At the PBEsol level, CoB2 (space group No. 59) shows a formation energy from the elements of -0.16 eV/atom. At the RPA@r2SCAN level, CrIn (space group P4/nmm) (remark: not the ground state; doubtful) shows a formation energy from the elements of 0.27 eV/atom. At the SevenNet-l3i5 (machine-learned potential) level, Mn2Zr2CSn2 (space group I4/mmm) shows a formation energy from the elements of -0.39 eV/atom. At the r2SCAN level, Pb3Si4C3 (space group No. 160) shows a formation energy from the elements of 0.74 eV/atom. According to r2SCAN, MnPt2Ni8 (space group C2/m) has a formation energy from the elements of -0.12 eV/atom. As measured, PtSn (P63/mmc) has a formation enthalpy of -117.2 kJ/mol, or -0.6071 eV/atom (298 K, direct calorimetry). At the PBEsol level, NiAs-type PtSn shows a formation energy from the elements of -0.60 eV/atom. At the SCAN+rVV10 level, BaCoO2H (space group No. 123) shows a formation energy from the elements of -1.62 eV/atom. According to PBEsol, SrMgYTaO6 (space group No. 216) has a formation energy from the elements of -2.98 eV/atom. According to RPA@PBEsol, cubic NbCo2Sn (remark: doubtful: it includes the strain energy of another functional's geometry) has a formation energy from the elements of -0.17 eV/atom. According to PET-OMAD-S (machine-learned potential), Ag2Sc2Te3Se (space group No. 7) has a formation energy from the elements of -0.67 eV/atom. According to LDA, Ta3CrW2C3 (space group No. 156) (remark: doubtful: it includes the strain energy of another functional's geometry) has a formation energy from the elements of -0.36 eV/atom. According to LDA, Ti3NbFe (space group No. 12) (remark: doubtful: it includes the strain energy of another functional's geometry) has a formation energy from the elements of -0.14 eV/atom. According to r2SCAN, CsRbSrH4 (space group No. 63) has a formation energy from the elements of -0.40 eV/atom. According to HSE06, Co5Fe (space group Cmmm) has a formation energy from the elements of -0.18 eV/atom. At the r2SCAN level, CaGaNO (space group No. 29) shows a formation energy from the elements of -1.78 eV/atom. According to PBEsol, YAgCd (space group No. 12) has a formation energy from the elements of -0.33 eV/atom.